DFT results

* TaNbW2 (P2/m), -2% uniaxial strain along [100]: PBE density of states N(E) averaged over approximately E<sub>F</sub> ± 0.2 eV 0.664 states/eV per atom
* orthorhombic BaMgTe<sub>2</sub>O<sub>7</sub> (Ama2, #40): PBE volume per atom 14.8 Å³/atom; vs lab value: volume = 14.04 Å³/atom (296 K, diffraction)
* cubic CdNi<sub>3</sub>Mn<sub>4</sub>O<sub>12</sub> (Im-3, #204): PBE+U volume per atom 9.8 Å³/atom
* Sc3GaN4 (Pmmm), on the lattice of Sc3InN4: PET-MAD-S 1.6 (machine-learned potential) bulk modulus B<sub>0</sub> 153 GPa
* Sr2ZrHfO6 (P4/mmm), at 4 GPa: PBEsol volume per atom 13.6 Å³/atom
* Ag2TaNbO6 (R-3), +2% uniaxial strain along [0001]: mBJ calculated band gap 1.59 eV
* orthorhombic AsNbO<sub>4</sub> (Cmmm, #65): SevenNet-0 (machine-learned potential) volume per atom 12.4 Å³/atom
* orthorhombic YGaN<sub>2</sub> (Pmc2<sub>1</sub>, #26): PBEsol density ρ 5.455 g cm⁻³, average nearest-neighbor distance 2.018 angstrom, a-axis lattice constant 3.500 angstrom, b 6.282 angstrom, c 5.167 angstrom, mean distance d<sub>avg</sub> of the 4 nearest atoms from the Y site 2.251 angstrom
* rhombohedral PdAg<sub>4</sub>Cd<sub>2</sub>In (R-3m, #166), at 3 GPa: PBE a-axis lattice constant 4.675 angstrom, c 23.19 angstrom, density ρ 9.961 g cm⁻³, average nearest-neighbor distance 2.826 angstrom, shortest Ag–X distance (X in the first shell) 2.784 angstrom, maximum first-shell bond length around silver 3.361 angstrom
* monoclinic Bi<sub>2</sub>RuFeO<sub>6</sub> (C2/m, #12), at 4.5 GPa: PBEsol density of states N(E) averaged over approximately E<sub>F</sub> ± 0.2 eV 0.650 states/eV per atom, electron spin polarization in an energy window around E<sub>F</sub> -33.25 %, maximum site-projected spin moment 2.537 μ_B
* trigonal VMoSSeTe<sub>2</sub> (P3m1, #156), at 1 GPa: PBE+D3(BJ) total magnetic moment per atom 0.13 μB per atom
* ε-Ag<sub>3</sub>Sn, +2.4% biaxial strain in the (010) plane: PBE a-axis lattice constant 5.014 angstrom, b 5.933 angstrom, c 5.359 angstrom, density ρ 9.214 g cm⁻³, average nearest-neighbor distance 2.961 angstrom, shortest Ag–X distance (X in the first shell) 2.954 angstrom; vs lab value: Ag3Sn (Pmmn): a = 4.78, b = 5.968, c = 5.184 Å (diffraction, on the paper's own axes); unstrained Ag3Sn (Cu3Ti type (oP8), Pmmn): density = 9.93 g/cm³
* YTiO3 (Pm-3m): TPSS ΔH<sub>f</sub> -3.07 eV/atom
* trigonal aluminum arsenate (P3<sub>1</sub>21, #152): PBE volume per atom 14.6 Å³/atom; vs lab value: volume = 13.66 Å³/atom (diffraction)
* Ti2NbVO8 (Cmm2), at 3 GPa: PBEsol density of states N(E) averaged over approximately E<sub>F</sub> ± 0.4 eV 0.391 states/eV per atom, electron spin polarization in an energy window around E<sub>F</sub> 73.03 %, maximum site-projected spin moment 1.130 μ_B
* cubic BeTi (Pm-3m, #221): revTPSS (remark: without LO-TO splitting) highest Γ-point phonon frequency 498 cm^-1
* orthorhombic HfSnSe<sub>4</sub> (Cmmm, #65), on the lattice of TiSnSe4: r2SCAN density of states N(E) averaged over approximately E<sub>F</sub> ± 0.2 eV 0.114 states/eV per atom
* orthorhombic Li<sub>2</sub>CoCl<sub>4</sub> (Cmmm, #65), +1.6% uniaxial strain along [100]: PBEsol a-axis lattice constant 7.269 angstrom, density ρ 2.761 g cm⁻³, average nearest-neighbor distance 2.433 angstrom, mean transverse normal strain -0.310 %; vs lab value: Li2CoCl4 (low temperature orthorhombic, Cmmm): a = 7.139, b = 10.19, c = 3.594 Å (3.5 K, neutron powder diffraction, on the paper's own axes)
* monoclinic ordered Sn<sub>0.5</sub>Ge<sub>0.25</sub>Si<sub>0.25</sub> (Pm, #6), +3.6% shear strain between [010] and [100]: PBE average nearest-neighbor distance 2.547 angstrom, shortest Sn–X distance (X in the first shell) 2.616 angstrom, maximum first-shell bond length around tin 2.893 angstrom
* trigonal Cd<sub>2</sub>SnSe<sub>3</sub> (P-3m1, #164): SevenNet-0 (machine-learned potential) bulk modulus B<sub>0</sub> 57 GPa
* β-silicon tetrabromide, at 1.5 GPa: rev-vdW-DF2 volume per atom 29.0 Å³/atom; vs lab value: SiBr4 (P21/c) at ambient pressure: volume = 33.91 Å³/atom (147 K, diffraction)
* trigonal Cu<sub>2</sub>CoAl (P3m1, #156), on the lattice of Ir2CoAl: revTPSS density of states N(E) averaged over approximately E<sub>F</sub> ± 0.2 eV 0.516 states/eV per atom, average v<sub>F</sub> 4.273 10⁵ m/s, electron spin polarization in an energy window around E<sub>F</sub> -18.48 %
* tetragonal Sr<sub>2</sub>ScNbO<sub>6</sub> (I4/m, #87): r2SCANh calculated lowest direct bandgap 4.371 eV
* TlFeO3 (R-3c), spins ferromagnetic: LAK density of states N(E) averaged over approximately E<sub>F</sub> ± 0.2 eV 0.185 states/eV per atom, electron spin polarization in an energy window around E<sub>F</sub> 16.52 %, maximum site-projected spin moment 4.157 μ_B